First-principles data

Li5NCl2 (R-3m), at 6 GPa / PET-MAD-S 1.6+D3(BJ) (machine-learned potential) / lowest optical phonon frequency at Γ (imaginary shown as negative): 138.2 cm^-1
CGe$_{3}$O$_{8}$ (C2), on the lattice of Si3CO8 / HSE06@PBE / calculated min. direct gap: 5.400 eV
C$_{2}$Mo$_{3}$O$_{4}$Ti$_{3}$ (P$\bar{3}$m1) / GGA-PBEsol / Hill shear modulus: 140.6 GPa / E$_{VRH}$: 359.5 GPa / elastic stiffness c11: 459.2 GPa / elastic stiffness c12: 146.2 GPa / elastic stiffness c13: 177.9 GPa / elastic stiffness c33: 514.7 GPa
MgZn3O4 (I-42m) / HSE06@PBE / calculated VBM–CBM gap: 3.11 eV; vs expt.: Mg0.25Zn0.75O (alloy, wurtzite, P63mc): band gap = 3.8 eV (film, 300 K, optical absorption)
rokühnite (Cl$_{2}$FeH$_{4}$O$_{2}$) / r²SCAN / largest on-site spin moment: 3.663 Bohr magnetons
β-CSi, -1% biaxial strain in the (111) plane / GW (G0W0 from LDA) / calculated VBM–CBM gap: 2.23 eV; vs expt.: unstrained CSi (F-43m): band gap = 2.3 eV
C$_{2}$SiSn (P6$_{3}$mc), -0.8% biaxial strain in the (0001) plane / PBE+D3(BJ) / average volume per atom: 13.1 Å³ per atom
LuGaAl2O6 (R3), -1.2% biaxial strain in the (10-10) plane / GGA-PBE (remark: doubtful) / hole eff. mass (directional harmonic avg.): 3.040 m₀